Simulation summary

Ge5Si3 (space group P3m1); PET-MAD-S 1.6 (machine-learned potential) (remark: without LO-TO splitting); maximum zone-center phonon frequency (no LO-TO splitting) 402 cm^-1
HfZrSi2O8 (space group I-4), +2% uniaxial strain along [001]; PBEsol; CBM effective mass 6.56 m_e
MgCrO4 (magnesium chromate) (space group I41/amd); PBEsol; static ε_r 22.7
AlIn4As5 (space group I-4); PBE; heat of formation -0.29 eV per atom
Cd5SSe4 (space group I-4m2); PBEsol; volume per atom 27.5 Å3/atom
In7P6As (space group Cm); GFN1-xTB (tight binding); polycrystalline shear modulus in the Voigt-Reuss-Hill approximation 23.08 GPa; modulus of elasticity (Hill average) 61.96 GPa; ν_H 0.343; Vickers hardness (empirical model) 3.484 GPa; longitudinal acoustic velocity (polycrystalline average) 4.522 km/s; polycrystalline transverse sound velocity 2.213 km/s
CrSb2 (space group Pnn2), -3.6% uniaxial strain along [010]; CHGNet 0.3.0 (machine-learned potential); volume per atom 22.5 Å3/atom; vs lab value: unstrained CrSb2 (Pnnm): volume 22.59 Å³/atom (diffraction)
SnCuAuAg (space group P3m1); PBEsol; heat of formation 0.14 eV per atom
CuZr (space group Pm-3m), -1% uniaxial strain along [110]; EAM (force field); elastic strain energy 0.893 meV atom⁻¹; longitudinal stress in uniaxial tension (+) or compression (−) -1.726 GPa
BeCdSSe (space group P3m1); HSE06@PBE; calculated direct gap E_g,dir 1.863 eV
Ga2InP3 (space group P63mc); HSE06; calculated direct gap E_g,dir 1.679 eV
Zn8S2Se3Te3 (space group Pm), under biaxial strain of -1.5% in the (001) plane; PBEsol (remark: doubtful: the gap is so narrow that the bands may be inverted); CBM effective mass 0.07 m_e